DFT results

Crystal; Space group; System; Method; Remark; Result; expt.
hexagonal dimolybdenum nitride; P6_3/mmc; -; r2SCAN; -; "ρ 9.48 g/cm³; E_coh per atom 5.69 eV/atom; density of states at the Fermi level 0.804 per eV per atom"; Mo2N (phase not stated): density = 9.46 g/cm³
Mn2CrSbS6; P-3m1; -; r2SCAN+rVV10; -; "site magnetic moment (max.) 3.37 Bohr magnetons; magnetization 0.56 T; absolute value of the spin polarization at EF 82 %; energy change from FM to the most stable non-FM ordering 16 meV per magnetic atom"; -
Co2IrBi; P21/m; no spin; r2SCAN+rVV10; -; average volume per atom 15.8 Å³ per atom; -
hexagonal ZrTiMn4; P6_3mc; -; PBEsol; the magnetic order is undecided; magnetic moment 0.00 Bohr magnetons per atom; -
Cr4GaC2As; P63/mmc; double counting: fixed, bands: pbesol, kelvin: 600; PBEsol+DMFT at 600 K with a fixed double counting, paramagnetic; -; "PM-state E_gap (DMFT) 0.0 eV; DMFT mass renormalization 1.74; electronic specific heat coefficient γ per formula unit from dynamical mean-field theory 34.1 mJ/(mol K²); maximum single-axis long-lived local moment of the paramagnetic phase from DMFT 0.86 Bohr magnetons; largest DMFT instantaneous on-site magnetic moment (z component) 2.17 Bohr magnetons"; -
orthorhombic ZrCoNi2P; Pmmn; -; r2SCAN+rVV10; -; "ρ 7.64 g/cm³; E_compound − E_competing phases 93 meV atom⁻¹; E_coh per atom 5.55 eV/atom; density of states at the Fermi level 0.62 per eV per atom"; -
MgSi2Se5; I-42d; -; r2SCAN+rVV10; -; calculated smallest valence-to-conduction band separation at the same k-point 3.01 eV; -
triclinic AgPS4; P-1; -; rev-vdW-DF2; -; "ρ 2.91 g/cm³; E_compound − E_competing phases 72 meV atom⁻¹"; -
Bi2MnSnS6; P21; -; r2SCAN+rVV10; -; average volume per atom 23.3 Å³ per atom; -
rhombohedral LiBi2OsO6; R3; -; HSE06; -; "calculated smallest valence-to-conduction band separation at the same k-point 2.27 eV; ρ 9.13 g/cm³; E_compound − E_competing phases 30 meV atom⁻¹"; -
rhombohedral Mg2SnMoSe6; R-3m; -; r2SCAN+rVV10; the magnetic order is undecided; magnetic moment 0.19 Bohr magnetons per atom; -
tetragonal CoCrF7; I-4; -; r2SCAN+U+rVV10; -; magnetic moment 0.00 Bohr magnetons per atom; -
triclinic RhC2O5; P1; -; r2SCAN+rVV10; -; average volume per atom 13.8 Å³ per atom; -
tetragonal Mn4GeSe2; I4/mmm; -; r2SCANh; -; calculated energy gap 1.62 eV; -
tetragonal Ta12O11; P4/mmm; plane: (0 0 1), along: 1 0 0; r2SCAN; -; "theoretical shear strength of the (001) planes in the a direction 31.1 GPa; critical shear strain γc at peak stress 26 %"; -
monoclinic Cr3Ge2Te4; Cm; -; r2SCAN; -; "site magnetic moment (max.) 3.33 Bohr magnetons; magnetization 0.00 T; absolute value of the spin polarization at EF 0.00 %"; -
monoclinic YW4B; C2/m; -; r2SCAN; -; E_form -0.11 eV/atom; -
orthorhombic gallium iron oxide; -; -; r2SCAN+U; -; magnetic moment 0.00 Bohr magnetons per atom; saturation moment per atom = 0.09 μB (orthorhombic Pc2_1n, ceramic, 5 K, vibrating sample magnetometry)
orthorhombic Ti2RuO6; Pbcn; -; r2SCAN; -; E_form -2.55 eV/atom; -
monoclinic BaFeSbSe4; P2_1/c; -; r2SCAN; -; average volume per atom 29.0 Å³ per atom; -
VPd5S; P4/mmm; -; r2SCAN; -; "ρ 9.60 g/cm³; E_compound − E_competing phases 121 meV atom⁻¹; E_coh per atom 4.28 eV/atom; density of states at the Fermi level 0.47 per eV per atom"; -
monoclinic Hf2O3Se; P2_1/c; -; r2SCAN+rVV10; -; E_form -3.21 eV/atom; -
orthorhombic copper(II) oxide; Cccm; -; r2SCAN; -; "G 32 GPa; Young's modulus 90 GPa"; CuO (C2/c): shear modulus = 47 GPa (polycrystal, measured elastic data extrapolated to full density), Young's modulus = 125 GPa (polycrystal, measured elastic data extrapolated to full density)
monoclinic Ir2O3F; P2/m; -; r2SCAN; -; "site magnetic moment (max.) 0.21 Bohr magnetons; magnetization 0.00 T; absolute value of the spin polarization at EF 0.00 %; energy change from FM to the most stable non-FM ordering -5 meV per magnetic atom"; -
hexagonal IrSF; P6_1; -; r2SCAN+rVV10; -; average volume per atom 15.9 Å³ per atom; -
orthorhombic Mn3Co6Ge2P; Immm; -; r2SCAN; -; magnetic moment 1.33 Bohr magnetons per atom; -
Ca4PdO6; R-3c; -; r2SCAN; -; E_form -2.54 eV/atom; -
AlOsO4; I41md; -; HSE06; -; calculated energy gap 1.37 eV; -
triclinic YNbO3; P-1; -; r2SCAN; -; "ρ 5.91 g/cm³; E_compound − E_competing phases 221 meV atom⁻¹; E_coh per atom 6.88 eV/atom"; -
As2TeS2; Cc; -; optB86b-vdW; -; "ρ 4.12 g/cm³; E_compound − E_competing phases 69 meV atom⁻¹"; -
MnSi2B2O8; P-3c1; -; r2SCAN+U; -; "G 43 GPa; Young's modulus 117 GPa"; -
hexagonal FeRu3 (10-11) surface; P-6m2; -; r2SCAN; -; surface energy σ 2.88 J/m^2; -